tetragonal lithium hexafluorogermanate (#136)
functional: r2SCAN0
calculated band gap: 10.54 eV

monoclinic manganese(III) arsenate (#14)
functional: r2SCAN
calculated band gap: 1.23 eV

orthorhombic Rb₆Si₁₀O₂₃ (#38)
functional: r2SCANh
calculated band gap: 6.00 eV

trigonal HgSb₂ (mercury antimonide) (#164)
functional: HSE06 with spin-orbit coupling
calculated band gap: 0.00 eV

zabuyelite (Li2CO3) (C2/c)
functional: HSE06
calculated band gap: 7.11 eV
experiment: optical gap = 7.5 eV (roughly, between 7.1 and 7.6 eV by the onset's assumed shape, at 295 K, by reflection electron energy loss spectroscopy)

scheelite-type sodium neodymium tungstate (#82)
functional: DD-r2SCANH
remark: 4f levels left out
calculated band gap: 6.84 eV

hexagonal tungsten disulfide (#194)
functional: HSE06+D3
calculated band gap: 1.29 eV
experiment: band gap = 1.32 eV (indirect, bulk)

monoclinic Bi(TeO₃)I (#14)
functional: G0W0 with spin-orbit coupling
calculated band gap: 3.52 eV

CdInSbTe (I212121)
functional: r2SCAN+rVV10
calculated band gap: 0.54 eV

BiCu3Se4 (Cm)
functional: HSE06
calculated band gap: 0.00 eV

NdTiTaO6 (Pna21)
functional: r2SCANh
remark: 4f levels left out
calculated band gap: 4.47 eV

rhombohedral RbPt₂Te₃ (rubidium platinum telluride) (#166)
functional: r2SCAN+rVV10
calculated band gap: 0.66 eV

monoclinic Ge(TeO₃)₂ (#14)
functional: an optimally tuned hybrid with spin-orbit coupling
calculated band gap: 6.19 eV

scheelite-type sodium pertechnetate
functional: r2SCAN
calculated band gap: 3.16 eV

Pt7CdSb2 (I4/mmm)
functional: r2SCAN
calculated band gap: 0.00 eV

tetragonal BaAg₄Te₃ (barium silver telluride) (#123)
functional: HSE06
calculated band gap: 0.84 eV

orthorhombic Y₃WO₇ (yttrium tungsten oxide) (#20)
functional: HSE06
calculated band gap: 1.34 eV

tetragonal Cs₄TeO₅ (#79)
functional: TASK
calculated band gap: 3.34 eV

delafossite cuprous ferrite
functional: HSE06
calculated band gap: 1.61 eV
experiment: band gap = 1.5 eV (delafossite)

wolframite-type scandium niobate
functional: DD-r2SCANH with spin-orbit coupling
calculated band gap: 5.79 eV
experiment: band gap = 4.8 eV (monoclinic wolframite-type, powder, UV-vis diffuse reflectance)

rhombohedral GeAs₂S₆ (#146)
functional: r2SCAN+rVV10
calculated band gap: 0.88 eV

MgInGaO4 (R3m)
functional: DD-r2SCANH with spin-orbit coupling
calculated band gap: 5.01 eV

TlLaI (R-3m)
functional: HSE06+D3
calculated band gap: 0.46 eV

monoclinic InVO₂(SeO₃)₂ (#6)
functional: HSE06
calculated band gap: 3.19 eV